DFT results

| crystal | symmetry | method | remark | calculated energy gap [eV] | observed |
|---|---|---|---|---|---|
| Ba3Sr2Co2N4 | P21/c | r²SCAN | - | 0.23 | - |
| RbKHfTaON3 | Pbca | HSE06 | - | 3.49 | - |
| sodium iodide (NaI) | P63/mmc | r²SCAN | - | 4.36 | NaI (Fm-3m): band gap = 5.8 eV |
| Al6O3(PO4)4 | C2 | PBE0 | - | 7.59 | - |
| aluminum monosulfide (AlS) | P2/m | HSE06 | - | 2.58 | - |
| NaCaLuZn3O6 | P212121 | HSE06 | - | 3.53 | - |
| KNa3Ta4Si8O28 | P1 | HSE06 | - | 5.99 | - |
| Mg4CuAg3Sb4 | I-42m | HSE06 | - | 0.00 | - |
| Ba2Mg4Bi3Sb | P3m1 | HSE06 | - | 1.22 | - |
| Sc3BeB5 | P-62m | r2SCAN+rVV10 | - | 0.00 | - |
| BaSr3In5Ga3Ge15 | R3 | r2SCAN+rVV10 | - | 0.51 | - |
| KNa8V3O3S9 | P21 | HSE06 | - | 2.98 | - |
| PbS5 | P21/m | evGW0 | - | 0.94 | - |
| Pd3Se4 | C2/m | r2SCAN+rVV10 | - | 0.00 | - |
| Cs4Hg3ZnIn2Al2Te12 | C2/c | HSE06 | - | 2.00 | - |
| MnGa2GeN4 | I-42m | HSE06 | - | 2.37 | - |
| Cs2DyAg3Te4 | Pnma | r2SCAN+rVV10 | 4f levels left out | 1.13 | - |
| ZrP2O6S | I-42d | HSE06 | - | 3.44 | - |
| germanium diarsenide (GeAs2) | Pnma | HSE06 | - | 0.44 | GeAs2 (Pbam): band gap = 1.06 eV |
| Ti4B2C2O | P-3m1 | r²SCAN | - | 0.00 | - |
| CuFe4AlS8 | R3m | r²SCAN | - | 0.00 | - |
| RbYTe2 | P63/mmc | HSE06 | - | 2.09 | - |
| Cu3TaTe3Se | R3m | HSE06 | - | 1.75 | - |
| BaTaNbO6 | P3 | r2SCANh | - | 5.31 | - |